crystal & symmetry & method & result & measured \\
\hline
LuRu2Si2 & I4/mmm & PBEsol with the coupling to phonons & Sommerfeld coefficient γ 6.94 mJ/(mol K²) & - \\
Sc2Ni & I4/mcm, tetragonal & r²SCAN & volume 19.0 Å³ per atom & - \\
ordered Na0.5Li2.5Sb & P4/mmm, tetragonal & r²SCAN & electronic permittivity 8.23; lowest optical vibration at Γ 63 cm⁻¹; highest vibration at Γ, with the longitudinal shift 379 cm⁻¹; mean frequency of the polar vibrations 90 cm⁻¹ & - \\
K2AuP & Cmcm, orthorhombic & r2SCAN+rVV10 & lowest optical vibration at Γ 49 cm⁻¹; highest vibration at Γ, with the longitudinal shift 324 cm⁻¹ & - \\
ordered Li2Ba0.5Ca0.5Pt2 & P4/mmm, tetragonal & r²SCAN & resistivity at 300 K 11.9 μΩ cm & - \\
CsNaAu2Te2 & Ibam & HSE06 & calculated band gap 2.40 eV & - \\
alpha-glycine (C2H5O2N) & - & r2SCAN+D4 & density 1.68 g/cm³; energy above competing phases 94 meV/atom & - \\
TlBrO3 & R3m & r2SCAN, of the electrons alone, at long wavelengths & refractive index 1.909; birefringence 0.170 & - \\
calcite-type InBO3 & R-3c, rhombohedral & B3LYP & volume 10.8 Å³ per atom & volume = 10.36 Å³/atom (296 K, diffraction) \\
NaBF4 & Pmn21, orthorhombic & r2SCAN, of the electrons alone, at long wavelengths & refractive index 1.320; birefringence 0.004 & NaBF4 (ferruccite): refractive index = 1.3012 (at 589 nm, orthorhombic) \\
Hf2NbHS6 & R3m & HSE06 & calculated least direct gap 2.15 eV & - \\
TlBiHg2Te4 & P-3m1, trigonal & r2SCAN+rVV10 & net moment 0.00 μB per atom & - \\